Simulation summary

We ran PBEsol on alpha-quartz SiO₂ ((0001) plane strained biaxially by -3%) (remark: without LO-TO splitting) and found that its highest phonon wavenumber at q = 0 (without LO–TO splitting) is 1133 cm⁻¹. Experimentally, unstrained SiO2 (P3221) has a highest zone-centre phonon of 1157 cm⁻¹ (1.5 K, infrared reflectivity fit).

We ran rigid-ion Morse (force field) on MgZnO₂ in R3̄m ((0001) plane strained biaxially by +2%) and found that its average volume per atom is 9.5 Å³/atom.

We ran LAK on Sb₂AlP₂As in P3m1 (remark: doubtful: it includes the strain energy of another functional's geometry) and found that its ΔEf is -0.02 eV/atom.

When MnFe in P4/mmm (-4.5% (100) biaxial strain, out-of-plane dimension fixed) is calculated with PBEsol (remark: doubtful), the frequency of the lowest Γ-point optical mode (negative values denote imaginary frequencies) is 201.4 cm⁻¹.

When cubic SrTiO₃ ([001] axis strained uniaxially by +0.5%) is calculated with PBEsol+U, the computed band gap is 2.07 eV. When unstrained SrTiO3 (Pm-3m) is measured, the band gap is 3.2 eV (bulk).

When ScIn₂AlO₆ in Cm ((010) plane strained biaxially by +1%) is calculated with SevenNet-0+D3(BJ) (machine-learned potential), the strain energy is 1.980 meV per atom and the avg. in-plane stress (+ = tension) is 2.618 GPa.

We ran PBE on TlNaCl₂ in R3̄m (in the unit cell of KNaCl₂) (remark: without LO-TO splitting) and found that its highest phonon wavenumber at q = 0 (without LO–TO splitting) is 170 cm⁻¹.

When zircon-type ZrSiO₄ ([001] axis strained uniaxially by -0.75%) is calculated with PBEsol, the average volume per atom is 10.9 Å³/atom. Experiment gives unstrained ZrSiO4 (I41/amd) a volume of 10.93 Å³/atom (diffraction).

When IrCo2CuAl2 in P-4m2 is calculated with PBE, the electronic DOS in a window of about ±0.4 eV centered on the Fermi energy is 0.947 states/eV per atom, the spin polarization ratio near the Fermi energy is -58.36 % and the largest local magnetic moment (spin contribution) is 1.659 Bohr magnetons.

When NbMoGe₂Si₂ in F222 is calculated with r2SCAN, the lattice parameter along the a axis is 4.786 angstrom, the unit-cell edge length b is 8.629 angstrom, the c-axis length is 8.673 angstrom, the mass density is 7.237 g/cc, the average nearest-neighbor distance is 2.558 angstrom and the smallest first-neighbour distance of silicon is 2.535 angstrom.

We ran PET-MAD-S 1.6 (machine-learned potential) on Ti4AlN3 in P63/mmc (+2% biaxial strain in the (0001) plane) and found that its average volume per atom is 11.6 Å³/atom. Experimentally, unstrained Ti4AlN3 (P63/mmc) has a volume of 11.33 Å³/atom (diffraction).

When Hg3Sb2 in Pn-3m is calculated with PBE (remark: doubtful), the electronic DOS in a window of about ±0.2 eV centered on the Fermi energy is 0.459 states/eV per atom.

We ran r2SCAN on GeSi₇C₈ in Pm (in the unit cell of SnSi₇C₈) and found that its average nearest-neighbor distance is 1.914 angstrom and its average distance from the Ge site to its 4 nearest neighbors is 1.980 angstrom.

We ran PBE on MnFe3Pd2Pt2 in P4mm (-3.6% uniaxial strain along [001]) and found that its electronic DOS in a window of about ±0.2 eV centered on the Fermi energy is 0.749 states/eV per atom, its spin polarization ratio near the Fermi energy is -56.35 %, its largest local magnetic moment (spin contribution) is 3.721 Bohr magnetons, its strain energy is 8.923 meV per atom and its uniaxial stress (+ tensile, − compressive) is -5.007 GPa.

When Al₅Sb₃As₂ in I4̄m2 is calculated with PBEsol, the average volume per atom is 26.7 Å³/atom.

We ran SevenNet-l3i5 (machine-learned potential) on Ge₂SSe in P4/mmm and found that its C44 is 21.89 GPa.

We ran PBE on a sheet of Hf₄S₃Te₃Se₂ (biaxially strained in plane by -2%) and found that its computed band gap is 0.00 eV.

When V₃RuCo₂Si₃ in Imm2 ((001) plane strained biaxially by -2.4%) is calculated with CHGNet 0.3.0 (machine-learned potential), the average volume per atom is 14.5 Å³/atom.

When ScInN₂ in R3̄m is calculated with PET-OMat-S+D3(BJ) (machine-learned potential), the average volume per atom is 12.0 Å³/atom.

We ran r2SCAN+D3(BJ) on Hf2ZrTiO8 in C222 (+3.6% biaxial strain in the (001) plane, other dimensions held) (remark: doubtful) and found that its harmonic mean of the directional hole effective masses is 2.364 m_0.

We ran LDA on Ce2SnS5 in Pbam and found that its longest center-to-vertex distance in the S coordination polyhedron is 2.757 angstrom.

When Sr₂SnTiO₆ in P4/mmm (at 3 gigapascals) is calculated with PBEsol+U, the average volume per atom is 12.6 Å³/atom.

We ran EAM (force field) on Ag and found that its bulk modulus K is 104 GPa. When it is measured, the bulk modulus is 104 GPa (fcc, 293 K, adiabatic).

When cubic perovskite CdHfO₃ is calculated with r2SCAN, the ΔEf is -2.55 eV/atom.

When HgZnSe₂ in P3m1 is calculated with r2SCAN, the lattice parameter along the a axis is 4.169 angstrom, the c-axis length is 27.70 angstrom, the mass density is 6.753 g/cc, the average nearest-neighbor distance is 2.522 angstrom, the smallest first-neighbour distance of zinc is 2.436 angstrom and the longest center-to-vertex distance in the Zn coordination polyhedron is 2.522 angstrom.

We ran PBE on B20 MnSi ([111] axis strained uniaxially by -1.6%) and found that its net magnetization is 0.44 μB per atom. As measured, unstrained MnSi (P213) has a saturation moment per atom of 0.2 μB (magnetization measurement).

We ran SevenNet-l3i5 (machine-learned potential) on HfNbCrN₃ in P3m1 and found that its C44 is 80.66 GPa, its Hill-averaged Poisson ratio is 0.379, its longitudinal wave velocity of the polycrystalline aggregate is 5.248 km/s, its transverse sound velocity vt of the polycrystalline aggregate is 2.320 km/s and its θD from the mean sound velocity is 356.4 K.

When VMnFe₄ in P6̄m2 ((0001) plane strained biaxially by +3%) is calculated with r2SCAN (remark: doubtful: the average over energy may be far from the value at the Fermi level itself, and can even change the other way), the electronic DOS in a window of about ±0.4 eV centered on the Fermi energy is 0.669 states/eV per atom and the spin polarization ratio near the Fermi energy is -21.94 %.

When Pb3Se2Te in Immm is calculated with LDA (remark: doubtful: it includes the strain energy of another functional's geometry), the ΔEf is -0.45 eV/atom.

We ran PBEsol on AlInGa₄P₄As₂ in Cm and found that its lattice parameter along the a axis is 6.838 angstrom, its unit-cell edge length b is 11.86 angstrom, its c-axis length is 6.838 angstrom, its mass density is 4.415 g/cc, its average nearest-neighbor distance is 2.386 angstrom and its angle β between the conventional lattice vectors a and c is 109.7 °.

We ran HSE06 on a sheet of Bi₃InSe₃Te₃ and found that its computed smallest direct gap is 1.569 eV.

When Ag₄SbAs in P4mm ([100] axis strained uniaxially by +3%) is calculated with PBEsol, the electronic DOS in a window of about ±0.2 eV centered on the Fermi energy is 0.415 states/eV per atom.